{"compound": "Al3InAs2Sb2", "space_group": "Pm", "method": "PET-OMAD-S (machine-learned potential)", "atomic volume [A^3/atom]": 27}
{"compound": "Ni4Ti4SiGe3", "space_group": "P-43m", "method": "MACE-MPA-0+D3(BJ) (machine-learned potential)", "atomic volume [A^3/atom]": 14}
{"compound": "Ga2Al3P5", "space_group": "I-4m2", "method": "PET-OMAD-S (machine-learned potential)", "atomic volume [A^3/atom]": 20}
{"compound": "SbGa2AlP4", "space_group": "C2", "method": "GGA-PBEsol", "atomic volume [A^3/atom]": 21}
{"compound": "Al4PAs3", "space_group": "Cm", "method": "PET-MAD-S 1.6 (machine-learned potential)", "atomic volume [A^3/atom]": 22}
{"compound": "Zn2MgO3", "space_group": "P3m1", "method": "r²SCAN", "atomic volume [A^3/atom]": 12}
{"compound": "Bi4AsTe3SeBr", "space_group": "Cm", "method": "PBEsol+D3(BJ)", "atomic volume [A^3/atom]": 30}
{"compound": "GeCSi10", "space_group": "Cm", "method": "DFT-LDA", "atomic volume [A^3/atom]": 18}
{"compound": "beta-tin-type InSb", "space_group": "I-4m2", "method": "CHGNet 0.3.0 (machine-learned potential)", "atomic volume [A^3/atom]": 29, "experiment": "InSb (F-43m): volume 33.98 Å³/atom (diffraction)"}
{"compound": "α-PbCsI3", "space_group": "Pm-3m", "method": "GGA-PBEsol", "atomic volume [A^3/atom]": 49, "experiment": "PbCsI3 (Pnma): volume 47.46 Å³/atom (295 K, diffraction)"}
{"compound": "AlGaSb2", "space_group": "Cm", "method": "PET-MAD-S 1.6 (machine-learned potential)", "atomic volume [A^3/atom]": 24}
{"compound": "Mg8S6TeSe", "space_group": "Pm", "method": "MACE-MPA-0 (machine-learned potential)", "atomic volume [A^3/atom]": 25}
{"compound": "Bi2O2S", "space_group": "I4/mmm", "method": "MACE-MPA-0 (machine-learned potential)", "atomic volume [A^3/atom]": 18}
{"compound": "Y4As2Se3", "space_group": "P-6m2", "method": "DFT-LDA", "atomic volume [A^3/atom]": 26}
{"compound": "D022 Al3Zr", "method": "DFT-LDA", "atomic volume [A^3/atom]": 17}
{"compound": "HgCdTe2", "space_group": "R3m", "method": "Stillinger-Weber (force field)", "atomic volume [A^3/atom]": 34}